## wurtzite InSb
PBE+D3(BJ) results
volume: 35.0 Å³ per atom
measured: InSb (F-43m): volume 34.12 Å³/atom (diffraction)

## GaAl2N3 (P3m1)
HSE06@PBE results
calculated smallest direct gap: 4.336 eV
measured: GaAl2N3 (alloy, P63mc): band gap 4.87 eV (film, optical transmittance and reflectance)

## perovskite KMgF3 (Pm-3m, No. 221)
DFT (r2SCAN) results
calculated smallest direct gap: 8.510 eV

## rhombohedral TiNiSi4 (R-3m, No. 166)
DFT (r2SCAN) results
remark: doubtful: it includes the strain energy of another functional's geometry
energy of formation: -0.34 eV per atom

## Heusler MnFe2Al (Fm-3m, No. 225)
DFT-PBEsol results
remark: not the ground state
largest spin moment on one atom: 2.114 μB
Poisson's ratio (Hill average): 0.239
longitudinal speed of sound in a polycrystal: 7.486 km/s
transverse speed of sound in a polycrystal: 4.384 km/s
elastic Debye temperature: 651.1 K

## cubic CdNi2O4 (Fd-3m, No. 227), in the ZnNi2O4 lattice
DFT-PBEsol results
net moment: 0.28 μB per atom

## monoclinic BaPI (Cc, No. 9), +1.6% (010) biaxial strain
DFT-PBE results
longest distance from I to its first shell of neighbours: 2.637 Å
strain normal to the (010) plane: -1.878 %

## CuAu-ordered GaAlN2 (P-4m2, No. 115)
DFT (r2SCAN) results
energy of formation: -1.17 eV per atom

## trigonal ZrTiS2Se2 (P3m1, No. 156)
PBE+D3(BJ) results
shear modulus (Hill average): 28.23 GPa
Young's modulus (Hill average): 68.39 GPa
elastic constant C11: 119.3 GPa
elastic constant C12: 23.91 GPa
elastic constant C13: 13.03 GPa
elastic constant C33: 50.14 GPa

## Ga2Te2ClI, freestanding sheet, ε_biax = +3% in plane
PW91 results
remark: doubtful
electron affinity: 4.39 eV

## AlB5N6 (Amm2)
PBE0@PBE results
calculated smallest direct gap: 5.439 eV

## trigonal Pt2HgTe3 (P-3m1, No. 164), under biaxial strain of -3% in the (0001) plane, other dimensions fixed
DFT (r2SCAN) results
density of states within about 0.4 eV of the Fermi level: 0.212 states/eV per atom
energy relative to the unstrained cell: 22.34 meV/atom
mean in-plane stress, positive in tension: -4.981 GPa

## tetragonal Ba3Sn2 (P4_32_12, No. 96), under uniaxial strain of -0.5% in the [001] direction
MACE-MPA-0 (machine-learned potential) results
volume: 39.8 Å³ per atom

## tetragonal HgGaSe2 (I-42m, No. 121)
DFT-PBE results
volume: 25.9 Å³ per atom

## orthorhombic PdAg5Sn2 (Pmm2, No. 25), +3% (100) biaxial strain
LAK results
remark: doubtful
density of states within about 0.2 eV of the Fermi level: 0.269 states/eV per atom

## trigonal SnSiC2 (P3m1, No. 156)
MACE-MPA-0 (machine-learned potential) results
bulk modulus: 116 GPa